DFT results

cubic NiMoSi [F-43m] was studied in DFT-PBE, where its magnetic moment per atom equals 0.52 μB/atom.
In the lab, RuSrO3 (Pnma) shows a net moment of 0.324 μB/atom (roughly, extrapolated to 0 K, by SQUID magnetometry, on a single crystal). tetragonal RuSrO3 [I4/mcm] was studied in DFT (r2SCAN), where its magnetic moment per atom equals 0.40 μB/atom.
Within DFT-PBE, monoclinic V2In2O3S3 [C2] (+0.8% biaxial strain in the (001) plane) is found to have a magnetic moment per atom of 0.39 μB/atom.
hexagonal Co3Si2 [P-6m2] (on the lattice of Ru3Si2) was studied in AM05, where its magnetic moment per atom equals 0.52 μB/atom.
Within RPBE, tetragonal NiPt2Fe [P4/mmm] is found to have a magnetic moment per atom of 1.11 μB/atom.
trigonal NiPt2Co [P3m1] was studied in WC, where its magnetic moment per atom equals 0.80 μB/atom.
tetragonal MnCuRbS2 [I-4m2] (-4.5% biaxial strain in the (001) plane, other dimensions held) was studied in DFT-PBE, where its magnetic moment per atom equals 1.00 μB/atom.
In experiments on unstrained RhFe3N (Pm-3m), the net moment is 1.66 μB/atom (from the saturation magnetisation). Within DFT (LDA), cubic RhFe3N [Pm-3m] (-1.6% biaxial strain in the (111) plane) (remark: doubtful) is found to have a magnetic moment per atom of 1.25 μB/atom.
rhombohedral Co8NbW2Ti [R3m] was studied in DFT (r2SCAN), where its magnetic moment per atom equals 1.08 μB/atom.
Within DFT-PBE, rhombohedral Ni3Co5CrHf3 [R3m] is found to have a magnetic moment per atom of 0.49 μB/atom.
tetragonal CrZrNbN3 [I4mm] was studied in DFT (r2SCAN) (remark: not the ground state), where its magnetic moment per atom equals 0.41 μB/atom.
RuH3 [R-3c] was studied in DFT-PBE, where its magnetic moment per atom equals 0.08 μB/atom.
Co2Hg3Cd [Cmmm] was studied in DFT-PBE, where its magnetic moment per atom equals 0.00 μB/atom.
Within PBE+U, a sheet of VBr3 (+1.5% biaxial strain in its plane) is found to have a magnetic moment per atom of 0.50 μB/atom.
Within DFT-PBEsol, CsFeS2 [Immm] (+0.5% uniaxial strain along [010]) is found to have a magnetic moment per atom of 0.00 μB/atom.
In the lab, MnCoP (Pnma) shows a saturation moment per atom of 1 μB (approximate). Within PW91, MnCoP [Pnma] is found to have a magnetic moment per atom of 0.95 μB/atom.